First-principles data

1. Sr2MnGaO5 (P4/nmm): r2SCAN+U largest atom-resolved magnetic moment 3.23 μB, Js 0.00 T, ferromagnetic stabilization energy relative to the lowest competing magnetic order -16 meV per magnetic atom; vs experiment: Sr2MnGaO5 (Ima2): ordered moment 3.16 μB (for Mn, neutron powder diffraction)
2. Mn3Co3SiP2 (P-6): DFT-PBE magnetic moment 1.11 Bohr magnetons per atom
3. La2SbAsTe (P4/nmm): DFT (r2SCAN) heat of formation -1.55 eV atom⁻¹
4. strontium thorate (SrThO3) (R3c): DFT (r2SCAN) mean atomic volume 17.4 A^3/atom
5. Li3Ni3MnO8 (C2/m): r2SCAN+U magnetic moment 0.27 Bohr magnetons per atom
6. NaPd2H2 (P-3m1): DFT-PBEsol H s component of N(EF) 0.039 per eV per atom of any kind
7. sodium antimony disulfide (NaSbS2) (P2/c): DFT-PBE calculated direct band gap 1.45 eV; vs experiment: NaSbS2 (alloy, Fm-3m): smallest direct gap 2.0 eV (film, optical absorption)
8. Li2MnCrO4 (C2/c): a study of an altermagnet's splitting in HSE06 (with PBE+U's k-mesh correction) HSE06-calculated average altermagnetic (AM) splitting of opposite-spin bands 0.079 eV
9. Cs4BiSbCl12 (R3m): HISS band gap calculated with HISS 1.00 eV, calculated excess of the smallest direct bandgap over the fundamental bandgap at the HISS level 0.45 eV
10. cesium copper tribromide (CsCuBr3) (Pm-3m): DFT (r2SCAN) G 17 GPa, Young's modulus 44 GPa
11. K2NaAlH6 (Fm-3m): r2SCANh mean atomic volume 13.0 A^3/atom
12. LiAlTe2 (P41212): r2SCAN+rVV10 heat of formation -0.78 eV atom⁻¹